Computed values

Crystal & Symmetry & Method & Result & measured \\
\hline
tetragonal BeAl2SiN4 & I-42m & HSE06 & ε∞ 4.21; index of refraction (n) 2.05; linear birefringence 0.000; electronic zero-frequency reflectivity R(0) 0.119; αe 9.29 Å³ per formula unit & - \\
Y2SiO5 & P21/c & HSE06 & ε∞ 3.36; index of refraction (n) 1.83; linear birefringence 0.028; electronic zero-frequency reflectivity R(0) 0.086; αe 10.5 Å³ per formula unit & Y2SiO5 (C2/c): electronic permittivity 3.12 (middle principal value, infrared generalized ellipsometry); Y2SiO5 (phase not stated): refractive index 1.8 (single crystal, at 420 nm) \\
trigonal cobalt antimonate & P-31m & HSE06 & ε∞ 3.85; index of refraction (n) 1.96; linear birefringence 0.159; electronic zero-frequency reflectivity R(0) 0.105; αe 12.2 Å³ per formula unit & - \\
Y2Co(SO4)2(TeO3)2 & P-1 & HSE06 & ε∞ 3.17; index of refraction (n) 1.78; linear birefringence 0.101; electronic zero-frequency reflectivity R(0) 0.079; αe 28.7 Å³ per formula unit & - \\
monoclinic niobium dioxyfluoride & Cc & r²SCAN & ε∞ 4.26; ionic dielectric constant ε_ion 45.6; index of refraction (n) 2.06; linear birefringence 0.341; electronic zero-frequency reflectivity R(0) 0.120; αe 7.36 Å³ per formula unit & - \\
SrCa2ZnF8 & P2/m & HSE06 & ε∞ 2.19; index of refraction (n) 1.48; linear birefringence 0.013; electronic zero-frequency reflectivity R(0) 0.038; αe 10.9 Å³ per formula unit & - \\
orthorhombic Sr2YCu2FeO7 & Ima2 & r2SCAN+U and HSE06 & ε∞ 4.37; ionic dielectric constant ε_ion 10.2; index of refraction (n) 2.09; linear birefringence 0.105; electronic zero-frequency reflectivity R(0) 0.125; αe 21.3 Å³ per formula unit & - \\
monoclinic Sr2NiUO6 & P21/c & r2SCAN+U and HSE06 & ε∞ 4.16; ionic dielectric constant ε_ion 9.45; index of refraction (n) 2.04; linear birefringence 0.015; electronic zero-frequency reflectivity R(0) 0.117; αe 16.7 Å³ per formula unit & - \\
MgGa2TiO6 & R3 & HSE06 & ε∞ 4.11; index of refraction (n) 2.03; linear birefringence 0.063; electronic zero-frequency reflectivity R(0) 0.115; αe 12.1 Å³ per formula unit & - \\
Ba4Mn3HfO12 & R-3m & HSE06 & ε∞ 4.84; index of refraction (n) 2.20; linear birefringence 0.210; electronic zero-frequency reflectivity R(0) 0.141; αe 35.8 Å³ per formula unit & - \\
jeppeite (potassium hexatitanate) & - & r²SCAN & ε∞ 4.79; ionic dielectric constant ε_ion 28.3; index of refraction (n) 2.19; linear birefringence 0.252; electronic zero-frequency reflectivity R(0) 0.139; αe 35.5 Å³ per formula unit & - \\
trigonal Nb3SBr7 & P3m1 & r2SCAN and r2SCAN+rVV10 & ε∞ 6.28; ionic dielectric constant ε_ion 1.72; index of refraction (n) 2.51; linear birefringence 0.422; electronic zero-frequency reflectivity R(0) 0.184; αe 42.2 Å³ per formula unit & - \\
BaAu2SiSe4 & I222 & HSE06 & ε∞ 6.45; index of refraction (n) 2.54; linear birefringence 0.265; electronic zero-frequency reflectivity R(0) 0.189; αe 33.2 Å³ per formula unit & - \\
orthorhombic Er2Cu2O5 & Pna21 & HSE06 & ε∞ 4.00; index of refraction (n) 2.00; linear birefringence 0.108; electronic zero-frequency reflectivity R(0) 0.111; αe 13.6 Å³ per formula unit & - \\
monoclinic Hf3O3N2 & Cm & r²SCAN & ε∞ 5.04; ionic dielectric constant ε_ion 11.9; index of refraction (n) 2.25; linear birefringence 0.220; electronic zero-frequency reflectivity R(0) 0.147; αe 15.3 Å³ per formula unit & - \\
rhombohedral BiZn2ScO6 & R3 & r²SCAN & ε∞ 5.04; ionic dielectric constant ε_ion 15.2; index of refraction (n) 2.25; linear birefringence 0.042; electronic zero-frequency reflectivity R(0) 0.147; αe 16.0 Å³ per formula unit & - \\